Simulation summary

[HSEsol] InN₄Sc₂Y (I4/mmm, #139), +4.5% shear strain between [110] and [001]: theoretical energy gap = 1.55 eV
[PET-OMat-S (machine-learned potential)] C15 HfZn₂ (Fd3̄m, #227): average volume per atom = 16.5 Å3/atom [measured: volume = 16.34 Å³/atom (diffraction)]
[PBE] praseodymium nitride (Fm3̄m, #225): Fermi-level density of states = 1.663 states/eV per atom, average Fermi velocity = 0.731 10⁵ m/s, spin polarization around the Fermi energy = 90.07 %, isotropic shear modulus μ (Hill approximation) = 69.51 GPa, aggregate Young's modulus Y (VRH) = 174.4 GPa, C11 = 216.6 GPa
[PET-OMAD-S (machine-learned potential)] ClF₆K₂Pb (Fm3̄m, #225), at 1 GPa: average volume per atom = 20.1 Å3/atom
[PBE] AlCuRe₂ (Pmmm, #47) (remark: doubtful: it includes the strain energy of another functional's geometry): formation enthalpy = 0.24 eV/atom
[r²SCAN] Cr₃Mo₃Si₂ (R32, #155), +3% uniaxial strain along [0001], other dimensions held: DOS within ~0.2 eV of EF = 0.609 states/eV per atom, energy relative to the unstrained structure = 15.26 meV/atom, longitudinal stress in uniaxial tension (+) or compression (−) = 12.12 GPa
[SCAN] Ag3NO4 (P-43n) (remark: doubtful: the gap is so narrow that the bands may be crossed or inverted): theoretical energy gap = 0.13 eV
[LDA] rutile titanium dioxide (P4₂/mnm, #136), -1% uniaxial strain along [001]: theoretical energy gap = 1.80 eV [measured: unstrained TiO2 (rutile, P42/mnm): band gap = 3.0 eV (direct)]
[PBE] NbO₁₀Ta₃ (Pm, #6): average volume per atom = 14.2 Å3/atom
[PBE] CoFeNi (P3m1, #156), +1% biaxial strain in the (0001) plane: lattice constant a = 2.524 Å, cell parameter along the c axis = 6.153 Å, ρ = 8.486 g/cc, mean nearest-neighbour distance = 2.506 Å, min. Ni–1NN distance = 2.503 Å, longest Ni bond length in the first coordination shell = 2.524 Å
[GW (G0W0@PBE)] cinnabar-type mercury selenide, +4.5% biaxial strain in the (10-10) plane, other dimensions held: theoretical min. direct gap = 1.501 eV [measured: unstrained HgSe (F-43m): band gap = 0.0 eV (zero-gap material)]
[RPBE] AgAl₅Se₈ (F4̄3m, #216): theoretical energy gap = 0.23 eV